First-principles data

With PBEsol, we obtain for Ge3Si13 in Cm (+0.8% biaxial strain in the (001) plane) an electron effective mass of 0.26 m_e.
Calculations on BaPbHf₂O₆ in P4/mmm, No. 123 with PBEsol yield a volume of 14.1 Å³/atom.
With PBE, we obtain for Ba3Cd2Sb4 in C2/m (-1% uniaxial strain along [010]) a lattice constant a of 18.17 Å, a lattice constant b of 4.883 Å, a lattice constant c of 7.863 Å, a density of 5.771 g/cm³, a mean distance to the nearest neighbour of 3.133 Å and a shortest distance from Ba to its first shell of neighbours of 3.488 Å. As measured, Ba3Cd2Sb4 (C2/m) has a = 17.835, b = 4.867, c = 7.684 Å (120 K, X-ray diffraction, on the paper's own axes).
With PBEsol, we obtain for GaVO₄ (gallium vanadate) in Cmmm, No. 65 (remark: doubtful: it includes the strain energy of another functional's geometry) a formation energy of -2.10 eV/atom.
With SevenNet-0 (machine-learned potential), we obtain for MnBiS₂Cl in C2/m, No. 12 (+1% biaxial strain in the (001) plane) an energy relative to the unstrained cell of 0.985 meV/atom and a mean in-plane stress, positive in tension of 0.670 GPa.
Calculations on TaNbO₄ in Cmmm, No. 65 (at 20 GPa) with r2SCAN yield a density of states within about 0.2 eV of the Fermi level of 0.408 states/eV per atom.
Calculations on Sr₂Pd₂Mg in C2/c, No. 15 with r2SCAN yield a density of 5.313 g/cm³, a mean distance to the nearest neighbour of 2.915 Å, a lattice constant a of 10.52 Å, a lattice constant b of 6.094 Å, a lattice constant c of 8.258 Å and a β of the conventional cell of 103.1 °.
With r2SCAN, we obtain for Ta₂GeSi₃ in C2, No. 5 a computed band gap of 0.00 eV. When TaGe0.5Si1.5 (alloy) is measured, the band gap is 0 eV (metallic, no gap).
Calculations on VB₂ (vanadium diboride) in P6/mmm, No. 191 (on the lattice of TaB2) with PBE yield a mean distance to the nearest neighbour of 2.008 Å and a mean distance from the V site to its 12 nearest neighbours of 2.444 Å.
Calculations on PtSi (platinum silicide) in P6₃mc, No. 186 with r2SCAN yield a longitudinal speed of sound in a polycrystal of 3.676 km/s, a transverse speed of sound in a polycrystal of 1.070 km/s and an elastic Debye temperature of 135.7 K.
With HSE06, we obtain for Mg₃ZnSe₄ in Cmmm, No. 65 a computed smallest direct gap of 1.569 eV.
With SevenNet-l3i5+D3(BJ) (machine-learned potential), we obtain for CsCl-type CsAu in Pm-3m (remark: without LO-TO splitting) a highest zone-center phonon of 60 cm-1.
With HSE06@PBE, we obtain for InGaAlN₃ in Cc, No. 9 (-1.2% biaxial strain in the (100) plane) a computed smallest direct gap of 2.962 eV.
With LDA, we obtain for SbGaN₂ in P3m1, No. 156 (remark: doubtful: the gap is so narrow that the bands may be crossed or inverted) a computed smallest direct gap of 0.490 eV.
With HSE06, we obtain for Ba₄Ti₂PtO₁₀ in Cmce, No. 64 (+1% uniaxial strain along [010]) a computed smallest direct gap of 3.731 eV.
With PBEsol, we obtain for InAlP₂ in P4̄m2, No. 115 (+2.4% uniaxial strain along [001], other dimensions held) a mean distance to the nearest neighbour of 2.440 Å, a shortest distance from Al to its first shell of neighbours of 2.404 Å and a longest distance from Al to its first shell of neighbours of 2.404 Å.